First-principles data

TiSn2Se6 [C2/m], nanosheet, 2L
functional: PBE
work function: 5.54 eV

LiLaTiO4 [P4/nmm]
functional: PET-OMAD-S (machine-learned potential)
remark: doubtful: it relaxed to a cell whose proportions differ from the given one's by over 8%
volume: 12.0 Å³ per atom
measured: volume 12.28 Å³/atom (diffraction)

Zn2CdHg3Te6(010) surface [Cm], 13.4 Å slab
functional: r²SCAN
mean distance to the nearest neighbour: 2.696 Å
distance between the film's outermost nuclei: 11.94 Å
shortest distance between two atoms: 2.579 Å

PtAuIn4(11-20) surface [R-3m], 7.0 Å slab
functional: PBE
work function: 4.22 eV

Sc3AlN4 [C2/m]
functional: SevenNet-l3i5 (machine-learned potential)
volume: 10.9 Å³ per atom

ordered In0.75Ga0.25Sb [R3m], neutral indium-site vacancy (site 1 of 3), 32-atom host supercell
functional: optB88-vdW
density of states within about 0.4 eV of the Fermi level: 0.327 states/eV per atom

HfSSe [Cm]
functional: GLLB-SC
remark: doubtful
electron effective mass: 0.59 electron masses

PtCu4 [Immm], (001) surface, 13.0 Å film
functional: r²SCAN
work function: 4.31 eV

FePd [R-3m]
functional: MEAM (force field)
elastic constant C44: 30.83 GPa

SnO [Pmn2_1], nanosheet, thickness 1 layer
functional: HSE06
calculated smallest direct gap: 3.679 eV
measured: bulk SnO (P4/nmm): smallest direct gap 2.5 eV

ordered Ga0.5Al0.5N(100) surface [Pmn2_1], 9.5 Å slab
functional: PBE
ionization energy: 5.84 eV

TaSi2 [I4/mmm]
functional: PBEsol
density of states within about 0.2 eV of the Fermi level: 0.274 states/eV per atom
mean Fermi velocity: 7.638 10⁵ m/s

GeSi2C2Sn [Cm], silicon-site antimony, sublattice concentration 1/10
functional: PBE
remark: doubtful: it includes the strain energy of another functional's geometry
substitution energy: 2.51 eV

phenacite-type Ge3N4(0001) surface, 7.7 Å slab
functional: PBE
ionization energy: 5.93 eV

Al3PAs2(010) surface [Imm2], 6.0 Å slab
functional: PBE
electron affinity: 5.05 eV

BaAu2(11-20) surface [P6/mmm], 7.2 Å slab
functional: PET-OMat-S (machine-learned potential)
surface energy: 0.55 J/m²

ordered Ge0.25Si0.75O2 [Cmmm], silicon-site gallium (site 2 of 2), sublattice concentration 1/6
functional: PBEsol
substitution energy: 4.43 eV

Hf2Zr2N3(11-20) surface [R3m], 8.1 Å slab
functional: r²SCAN
work function: 3.38 eV

zinc-blende CdTe [F-43m], Sb substituting for Te, 1 in 16
functional: PBE+D3
substitution energy: 1.68 eV

cubic SrF2(111) surface, 10.1 Å slab
functional: rSCAN
remark: doubtful: it includes the strain energy of another functional's geometry
surface energy: 0.45 J/m²
measured: surface energy 0.42 J/m² (single crystal, (111) face, cleavage)

ordered Ga0.25Al0.75N(010) surface [Cm], 7.8 Å slab
functional: HSE06@PBE
ionization energy: 6.59 eV

SnSi2Ge3(100) surface [I-4m2], H-terminated 8.1 Å slab
functional: PBE
electron affinity: 3.45 eV

In2AlGaP2As2 [Fmm2]
functional: optB88-vdW
volume: 24.8 Å³ per atom

MgCdZnO3 [P3m1]
functional: SevenNet-0 (machine-learned potential)
elastic constant C44: 45.15 GPa